{"formula": "GeNb₃C₃Sn", "sg": "P3m1, trigonal", "xc": "PET-OMat-S (machine-learned potential)", "remark": "doubtful: it includes the strain energy of another functional's geometry", "E_f [eV/atom]": 0.23}
{"formula": "NaCsNbSe₂", "sg": "P3m1, trigonal", "xc": "PBE", "density ρ [g/cm3]": 4.524, "nearest-neighbor distance averaged over all atoms [Å]": 2.873, "a-axis lattice constant [Å]": 3.840, "lattice constant c [Å]": 11.70, "⟨d⟩ from the Cs site to its 3 NNs [Å]": 3.343}
{"formula": "A-site-ordered BaYMn₂O₆", "sg": "C2/m, monoclinic", "xc": "PBE+U", "a-axis lattice constant [Å]": 7.966, "lattice parameter b [Å]": 7.753, "lattice constant c [Å]": 7.815, "cell angle beta (conventional cell) [deg]": 90.40}
{"formula": "Cd₂SSe", "sg": "P3m1, trigonal", "case": "ε_biax = +2.4% in the (101̄0) plane", "xc": "HSE06@PBE", "calculated band gap [eV]": 1.21}
{"formula": "SrZrPd2Sb2", "sg": "R3m", "xc": "PBEsol", "cell volume per atom [A^3/atom]": 23.7}
{"formula": "InAuS3", "sg": "Cc", "case": "+0.75% biaxial strain in the (001) plane", "xc": "PET-OMAD-S (machine-learned potential)", "cell volume per atom [A^3/atom]": 23.7}
{"formula": "PbFCl-type BaFBr", "xc": "PBE", "calculated band gap [eV]": 4.81, "experiment": "band gap = 8.3 eV (excitation spectrum threshold)"}
{"formula": "InGa₂As₃", "sg": "I4̄m2, tetragonal", "case": "ε_biax = +2.4% in the (001) plane", "xc": "PBE+D3(BJ)", "wavenumber of the lowest-lying optical phonon at the Brillouin zone centre (negative if imaginary) [cm-1]": 57.02}